Simulation summary

Formula	Symmetry	Case	lab value	Method	Remark	Result
CdTiNSb	P3m1, #156	-	-	GGA-PBE	-	lowest zone-center optical phonon frequency (negative if imaginary) 68.55 cm⁻¹
rock-salt tin telluride	Fm-3m, #225	-	shear modulus 20.8 GPa (isotropic average of measured elastic constants), Young's modulus 51.2 GPa (ultrasonic pulse echo), C11 109.3 GPa (cubic, 293 K), C12 7.5 GPa (298 K), C44 11.72 GPa (298 K), Poisson's ratio 0.3 (ultrasonic pulse echo)	r2SCAN meta-GGA	-	shear modulus (VRH average) 29.64 GPa; Young's modulus (Voigt–Reuss–Hill average) 72.98 GPa; C11 127.6 GPa; C12 4.13 GPa; C44 17.25 GPa; Poisson's ratio (Hill) 0.231
TiTa2W3	P2/m, #10	-	-	GGA-PBE	-	atomic volume 16.8 Å³/atom
ordered Hg0.5Mg0.5Se	R3m, #160	-	-	r2SCAN+rVV10	-	theoretical smallest valence-to-conduction band gap at the same k-point 0.600 eV
SnSSe	-	atomically thin sheet, uniaxial strain εxx = +2.4%, x ∥ shortest lattice vector	-	GGA-PBEsol	-	theoretical band gap 0.74 eV
InGaAlAs3	Pmm2, #25	[001] axis strained uniaxially by +0.75%	-	GGA-PBEsol	-	lattice parameter a 4.099 Å; cell parameter along the b axis 12.31 Å; c 5.853 Å; calculated density 4.904 g/cm³; mean nearest-neighbour (NN) spacing 2.490 Å; minimum first-shell distance around As 2.456 Å
Ga2BP3	Imm2, #44	at 10 gigapascals	-	GLLB-SC	-	electron effective mass 0.33 m₀
ZrPCl	P3m1	-	-	PBE+D3(BJ)	-	lowest zone-center optical phonon frequency (negative if imaginary) 134.0 cm⁻¹; orientationally averaged electronic relative permittivity εr,∞ 9.934; mean long-wavelength refractive index 3.152
hexagonal iron monostannide	-	-	-	DFT-LDA	not the ground state	net magnetic moment μ 0.91 μB/atom
Co4Pd3Ni	Amm2, #38	ε_biax = -3% in the (001) plane, all other strains zero	-	WC	-	net magnetic moment μ 1.07 μB/atom
AgAl	P-6m2, #187	ε_biax = -0.8% in the (0001) plane	-	revPBE+D3(BJ)+SOC	-	theoretical band gap 0.00 eV
hexagonal InGaO3	P63/mmc	+1.5% uniaxial strain along [0001]	unstrained InGaO3 (P63/mmc): volume 11.42 Å³/atom (diffraction)	GGA-PBEsol	-	atomic volume 11.6 Å³/atom